Compound  Symmetry  System  Functional  Remark  Result  experiment
Hf2ZrSe4Te2  Cm  sheet, 2 layers  HSE06+D3  -  ionisation energy 5.32 eV  -
Be1 Cu2 Se4 Si1  I-42m  sulfur replacing selenium (S_Se), 1 out of 16  DFT-r2SCAN  -  cell length a 5.295 Å; lattice parameter c 11.13 Å; average distance from the dopant site to its 4 nearest neighbors 2.223 Å; ΔV/V (per-atom volumes) -1.050 %  -
As2 Na1 Pb2 Rb1  P3m1  antimony replacing lead (Sb_Pb) (site 2 of 2), 1 out of 8  DFT-r2SCAN  -  cell length a 4.287 Å; lattice parameter c 12.08 Å; average distance from the dopant site to its 3 nearest neighbors 2.715 Å; ΔV/V (per-atom volumes) 0.081 %  -
B3 Sn1 Ta4  P63/mmc  neutral boron vacancy (V_B) (site 2 of 2), periodic cell with 48 atoms  DFT-r2SCAN  -  average outward relaxation of the first-neighbor shell around the defect 0.000 Å; maximum atomic displacement in the host lattice 0.075 Å  -
C1 Li1 N1 S1(010) surface  Pnma  film thickness 5.4 Å  vdW-DF3-opt2  doubtful: it includes the strain energy of another functional's geometry  surface energy per unit area 0.28 J m-2  -
C2 Hf2 N1 Zr1(11-20) surface  P-3m1  film thickness 8.1 Å  DFT-r2SCAN  -  N(E) within ~0.2 eV of E_F 0.224 states/eV per atom  -
Sb1 Sc1  P63/mmc  -  SevenNet-l3i5 (machine-learned potential)  -  formation energy per atom -0.96 eV per atom  Sb1 Sc1 (Fm-3m): formation enthalpy -224 kJ/mol (298 K, direct synthesis calorimetry)
Pt5 Ti1 V4(110) surface  P4/mmm  film thickness 7.6 Å  r2SCAN+SOC  doubtful: it includes the strain energy of another functional's geometry  surface energy per unit area 2.74 J m-2  -